Crystal  Space group  Case  Functional  Remark  Result  expt.
Ti3Ag4  I4/mmm  neutral Ag vacancy (next to 8 Ag and 6 Ti), 35-atom cell, Ag-rich  AM05  doubtful: it includes the strain energy of another functional's geometry  energy of formation 1.7 eV  -
Sc2Ni2Zn  Immm  (010) surface, 5.1 Å film  HSE06  -  calculated energy gap 0.0 eV  -
wurtzite indium(III) nitride  -  Cr_In defect, site fraction 1/24  HSE06+SOC  -  largest local magnetic moment (spin contribution) 2.070 Bohr magnetons; maximum absolute local orbital moment 0.041 Bohr magnetons  -
AuAsTe  C2/m, monoclinic  (1 0 0) face, t_film = 11.5 Å  r²SCAN  -  mean nearest-neighbor separation 2.523 Å; film thickness t from the outermost nuclear positions 10.36 Å; shortest nearest-neighbor distance 2.439 Å  -
SnPdS₄  C2/m, monoclinic  Sᵢ⁰ defect, 36-atom simulation cell, with respect to the elemental phases  SevenNet-l3i5+D3(BJ) (machine-learned potential)  -  energy of formation 0.5 eV  -
ScO2  C2/m  P substituting for O (next to 4 Sc), 1 in 16  B3LYP  -  calculated largest gap near EF 2.247 eV; calculated E_gap (HOMO-LUMO) 2.247 eV; M_tot per cell 1 Bohr magnetons; largest local magnetic moment (spin contribution) 0.169 Bohr magnetons  -
Al₂GaIn₂N₅  I4̄m2, tetragonal  Al_In⁰ defect, 50-atom simulation cell, with respect to the elemental phases  BEEF-vdW  doubtful: it includes the strain energy of another functional's geometry  energy of formation -3.5 eV  -
Sn₃SiO₈  Immm, orthorhombic  -  PBEsol  -  total (electronic + ionic) dielectric constant 15  -
Al₂In₃P₄As  Imm2, orthorhombic  (1 0 0) face, t_film = 8.1 Å  HSE06  -  calculated minimum direct energy gap 2.260 eV  -
PdSe2  Pa-3  (010) surface, 12.0 Å film  PBEsol  -  E_surf 0.4 J/m2  -
OsRuSrO₆  P312, trigonal  -  LDA  -  largest local magnetic moment (spin contribution) 0.001 Bohr magnetons  -
WYO₄  C2/c, monoclinic  v_W⁰ defect, simulation box of 24 atoms  PBEsol  -  density of electronic states g(E) within roughly 0.4 eV on either side of the Fermi level 0.495 states/eV per atom  -
Ga₃AuRh  C2/m, monoclinic  -  PET-MAD-S 1.6 (machine-learned potential)  doubtful  lowest zone-centre optic mode frequency (negative when imaginary) 23.53 cm^-1  -
Ni₃PtCo₃  P6₃/m, hexagonal  -  PBEsol+DMFT  -  maximum long-time d-shell magnetic moment in the paramagnetic phase 1.078 Bohr magnetons; max. d-shell μ_inst 1.714 Bohr magnetons; mass enhancement factor 2.480  -
rhombohedral CrCl3  R-3  Pt substituting for Cr, 1 in 8  LDA  -  M_tot per cell 22 Bohr magnetons; largest local magnetic moment (spin contribution) 2.704 Bohr magnetons  -
PtLaAs  P6₃/mmc, hexagonal  v_La⁰ defect (site 1 of 2), simulation box of 36 atoms  r²SCAN+rVV10  -  density of electronic states g(E) within roughly 0.4 eV on either side of the Fermi level 0.331 states/eV per atom  -
IrBaSbO₆  P312, trigonal  -  ωB97X  -  calculated E_gap (HOMO-LUMO) 6.702 eV; largest local magnetic moment (spin contribution) 1.324 Bohr magnetons  -
W3MoC4  P-6m2  -  optPBE-vdW  -  density of electronic states g(E) within roughly 0.2 eV on either side of the Fermi level 0.165 states/eV per atom  -
LiBa3Nb2O9  P-3m1  -  HSE03  -  density of electronic states g(E) within roughly 0.4 eV on either side of the Fermi level 0.547 states/eV per atom  -
CuHf₃  P4/mmm, tetragonal  (1 1 0) face, t_film = 11.0 Å  r²SCAN  -  E_surf 1.9 J/m2  -
Al₂GaLa₅  I4/mcm, tetragonal  -  r²SCAN-L  -  density of electronic states g(E) within roughly 0.4 eV on either side of the Fermi level 1.069 states/eV per atom  -
InAu₂Tm₂  P4/mbm, tetragonal  -  PET-OMat-S (machine-learned potential)  -  volume per atom 23 Å³ per atom  -
Mo₂Ti₂C₃  R3̄m, rhombohedral  B_C defect (next to 6 Ti), site fraction 1/12  HSE06  -  density of electronic states g(E) within roughly 0.4 eV on either side of the Fermi level 0.244 states/eV per atom  -
AgTaHf  P4/nmm, tetragonal  Mo_Ta defect, site fraction 1/8  PBEsol  -  substitutional energy -0.2 eV  -
Ir2Ga  P2/m  neutral Ga vacancy, 24-atom cell, Ga-rich  SOGGA  doubtful: it includes the strain energy of another functional's geometry  energy of formation 3.0 eV  -
BiSrO₃  -  (112̄0) surface slab, ≈12-Å-thick layer, indices in the ordered crystal's lattice basis  PBEsol  -  E_vac − E_CBM 4.1 eV  -
scheelite-type ScVO4  I41/a  Te substituting for V, 1 in 4  optB88-vdW  -  calculated largest gap near EF 2.230 eV; calculated E_gap (HOMO-LUMO) 0.000 eV  undoped ScVO4 (I41/amd): optical gap = 3.49 eV (77 K, lowest band of the luminescence excitation spectrum)
HfZrN2  P63/mmc  (11-20) surface, 7.9 Å film  PET-OMat-S (machine-learned potential)  -  E_surf 2.0 J/m2  -
PdSnF6  P-31c  Bi substituting for Pd, 1 in 6  PBEsol  -  substitutional energy -4.8 eV  -
Ge₂TeS₂  Cc, monoclinic  v_Te⁰ defect, 30-atom simulation cell, with respect to the elemental phases  PBEsol  -  energy of formation 0.7 eV  -
AlCr₅  Cmmm, orthorhombic  (0 1 0) face, t_film = 12.1 Å  r²SCAN  doubtful  E_surf 2.6 J/m2  -
GaRbSbH  P3m1, trigonal  (112̄0) face, t_film = 4.4 Å  HSE06  -  E_surf 0.3 J/m2  -